Task: estimate the DFT-HSE06 result for rock-salt ScN (Fm-3m) (+3% uniaxial strain along [111]).
Answer: calculated smallest direct gap 1.913 eV, energy relative to the unstrained cell 13.82 meV/atom and uniaxial stress, positive in tension 13.11 GPa
When unstrained ScN (rock-salt, Fm-3m) is measured, the smallest direct gap is 2.1 eV.

Q: What does DFT-PBEsol give for rock-salt barium monotelluride (Fm-3m, no. 225) (biaxial ε∥ = +3%, (110) plane)?
A: The calculated smallest direct gap is 1.703 eV.

Q: What does DFT-PBEsol give for SSe2TeZn4 (P-4m2, no. 115)?
A: The calculated smallest direct gap is 1.072 eV.

Task: estimate the RS-DDH result for LiNOTi (Pmmn, no. 59).
Answer: calculated smallest direct gap 2.139 eV

Task: estimate the r²SCANh result for silver aluminum disulfide (AgAlS2) (P-4m2, no. 115).
Answer: calculated smallest direct gap 2.754 eV
When AgAlS2 (I-42d) is measured, the band gap is 3.13 eV (single crystal, room-temperature gap).

Task: estimate the r²SCAN+SOC result for AsGaIn5P5 (P3m1, no. 156) ((11-20)-plane biaxial strain: +2%, cell clamped out of plane).
Answer: calculated smallest direct gap 0.240 eV

Task: estimate the r²SCAN50 result for Ge2LuO7Sc (C2, no. 5) (fixed LaScGe2O7 cell).
Answer: calculated smallest direct gap 8.877 eV

Q: What does DFT-HSE06 give for chalcopyrite zinc tin diarsenide (uniaxial strain ∥ [001]: -2.4%)?
A: The calculated smallest direct gap is 0.605 eV, the energy relative to the unstrained cell is 2.875 meV/atom and the uniaxial stress, positive in tension is -1.482 GPa.
Experimentally, unstrained ZnSnAs2 (I-42d) has a band gap of 0.7 eV (polycrystal, thermal gap from Arrhenius slope of high-temperature conductivity).

Task: estimate the HSEsol result for HfO4Sn (Pmn21, no. 31).
Answer: calculated smallest direct gap 2.737 eV

Task: estimate the DFT-HSE06 result for BrIn2S4Sc (C2/m, no. 12).
Answer: calculated smallest direct gap 1.575 eV

Task: estimate the DFT-r2SCAN result for Cd2PbSe4Zn (Pm, no. 6) ((001)-plane biaxial strain: +2.4%, cell clamped out of plane).
Answer: calculated smallest direct gap 1.563 eV

Q: What does DFT-HSE06 give for Ba2AlNbO6 (Fm-3m)?
A: The calculated smallest direct gap is 4.462 eV.

Q: What does sX-LDA give for AlAs5Ga2In2 (R3m, no. 160)?
A: The calculated smallest direct gap is 0.431 eV.

Q: What does ωB97X give for K2NiF4-type C2S (biaxial ε∥ = +3%, (100) plane)?
A: The calculated smallest direct gap is 12.09 eV.

Q: What does GW (G0W0 from HSE06) give for CsAuC2 (P4/mmm)?
A: The calculated smallest direct gap is 3.867 eV.

Task: estimate the B1WC result for AlAs5GaIn2Sb (Cm, no. 8) ([001] axis strained by +4.5%, remaining dimensions unchanged).
Answer: calculated smallest direct gap 1.183 eV

Q: What does DFT-HSE06 give for Al2B3N5 (R3m) (-2.25% biaxial strain in the (0001) plane, other dimensions held)?
A: The calculated smallest direct gap is 4.879 eV.

Q: What does LC-ωPBE give for Ga2GeN4Zn (Pm, no. 6)?
A: The calculated smallest direct gap is 7.687 eV.
When Ga2GeN4Zn (alloy, P63mc) is measured, the band gap is 3.02 eV.

Task: estimate the TASK result for Be2N3P (Cmc21, no. 36).
Answer: calculated smallest direct gap 6.452 eV

Task: estimate the DD-RSH-CAM result for CN4Ti2 (P-3m1, no. 164).
Answer: calculated smallest direct gap 2.962 eV

Q: What does DFT-HSE06 give for PbZn3S2Se2 (Pm) (on the lattice of HgZn3S2Se2)?
A: The calculated smallest direct gap is 2.610 eV.

Q: What does Hartree-Fock give for AlB2PAs2 (Imm2) (-2% uniaxial strain along [010])?
A: The calculated smallest direct gap is 7.931 eV.

Task: estimate the DSH result for anti-K2NiF4-type Bi2Ca4O ([100], [001] shear strain component = +1.5%).
Answer: calculated smallest direct gap 2.038 eV

Q: What does r²SCAN+D3(BJ) give for In2GaAl3N6 (P31m)?
A: The calculated smallest direct gap is 1.980 eV.